Formula & Space group & Case & Theory & Remark & Volume per atom [Å³ per atom] & measured \\
\hline
LiPbBr₃ & Pm3̄m & - & PBEsol & - & 40 & - \\
Pb5SnTe6 & C2/m & - & WC & - & 33 & - \\
YRu₃AlSn & P6₃/mmc & - & r2SCAN+D3(BJ)-ATM & - & 18 & - \\
Li2BrI & P4/mmm & - & PBEsol & - & 23 & - \\
Sr2MnO3 & C2/c & -1% biaxial strain in the (001) plane & PBEsol & not the ground state & 15 & - \\
CoPd7 & Fm-3m & - & r2SCAN+rVV10 & - & 14 & - \\
Bi2Se2ICl & P3m1 & - & rev-vdW-DF2 & - & 32 & - \\
C8H4N2O2 & P21/c & - & HSE06+D3 & - & 11 & volume 10.21 Å³/atom (173 K, diffraction) \\
B1 AlN & - & - & CHGNet 0.3.0+D3(BJ) (machine-learned potential) & - & 8 & AlN (P63mc): volume 10.43 Å³/atom (diffraction) \\
B2 PdCu & - & - & SevenNet-l3i5 (machine-learned potential) & - & 14 & volume 13.34 Å³/atom (diffraction) \\
C₄H₃BrN₂ & P2₁/c & at 2 GPa & rVV10 & - & 11 & C4H3BrN2 (P21/c) at ambient pressure: volume 12.61 Å³/atom (193 K, diffraction) \\
KNdO₂ & R3̄m & +1% biaxial strain in the (10-10) plane & MACE-MPA-0 (machine-learned potential) & - & 19 & - \\
Cr3FeCo4 & I4/mmm & - & MEAM (force field) & - & 11 & - \\
β-SnS & Cmcm & - & PET-OMAD-S (machine-learned potential) & - & 23 & SnS (Pnma): volume 24.31 Å³/atom (diffraction) \\
alpha-oxygen (O) & - & started as C2/c & LDA & - & 15 & - \\
C2Si3 & Imma & - & r2SCAN & - & 12 & - \\
C₂₄H₁₂B₂N₄S₄ & P1̄ & - & PBEsol+D3(BJ) & - & 12 & volume 12.53 Å³/atom (173 K, diffraction) \\
Ba₅V₅O₁₄ & P3̄m1 & +0.5% biaxial strain in the (0001) plane & PBEsol & doubtful & 14 & - \\
C₄H₄N₈ & P2₁/c & at 0.5 GPa & HSE06+D3 & - & 10 & C4H4N8 (P21/c) at ambient pressure: volume 10.52 Å³/atom (293 K, diffraction) \\
InGa₂AlAs₄ & P4̄2m & - & PBEsol & - & 24 & - \\
Hg₃SnSe₂Te₂ & P4mm & - & r2SCAN & - & 27 & - \\
Hf₃Sc₃Ru₄Ir₂ & P4/mmm & - & HSE06 & - & 17 & - \\
Ni₈Al₂P & Immm & +2.4% uniaxial strain along [100] & PBEsol & - & 11 & - \\
NaUS4 & R-3m & - & MS-PBEl & - & 24 & - \\